Simulation summary

PET-OMat-S (machine-learned potential) run on Au4AgSn3 (Pmm2, orthorhombic), uniaxial strain ∥ [001]: +2% (remark: without LO-TO splitting) finished: ω_max(Γ) = 166 1/cm
DFT (r2SCAN) run on In2AlGaS6 (P1) (remark: without LO-TO splitting) finished: ω_max(Γ) = 490 1/cm
hybrid DFT (HSE06) run on CdZn3S3Te (Cm, monoclinic), uniaxial strain ∥ [100]: +3% (remark: without LO-TO splitting) finished: ω_max(Γ) = 296 1/cm
DFT (r2SCAN) run on LiCuIn2Te4 (I-42m, tetragonal) (remark: without LO-TO splitting) finished: ω_max(Γ) = 336 1/cm
PET-MAD-S 1.6 (machine-learned potential) run on CaAg2Se2 (P-3m1, trigonal) (remark: without LO-TO splitting) finished: ω_max(Γ) = 190 1/cm
hybrid DFT (HSE06) run on CdTa3B8 (P6/mmm) (remark: without LO-TO splitting) finished: ω_max(Γ) = 851 1/cm
HSEsol run on zinc-blende InP, +5.4% shear, axes [001] and [110] (remark: without LO-TO splitting) finished: ω_max(Γ) = 313 1/cm [expt.: unstrained InP (zinc blende, F-43m): highest zone-centre phonon 305 cm⁻¹ (single crystal, 300 K, Raman scattering)]
MACE-MPA-0 (machine-learned potential) run on Cr6AlGe (Pm-3) (remark: without LO-TO splitting) finished: ω_max(Γ) = 382 1/cm
DFT (PBEsol) run on BaAg2P2 (I4/mmm, tetragonal) (remark: without LO-TO splitting) finished: ω_max(Γ) = 348 1/cm
PET-OMAD-S (machine-learned potential) run on Lu2PtPd (Fm-3m) (remark: without LO-TO splitting) finished: ω_max(Γ) = 121 1/cm
DFT (r2SCAN) run on RaSr2Se3 (P-3m1, trigonal) (remark: without LO-TO splitting) finished: ω_max(Γ) = 178 1/cm
DFT (PBEsol) run on Ga5NP4 (Imm2, orthorhombic) (remark: without LO-TO splitting) finished: ω_max(Γ) = 571 1/cm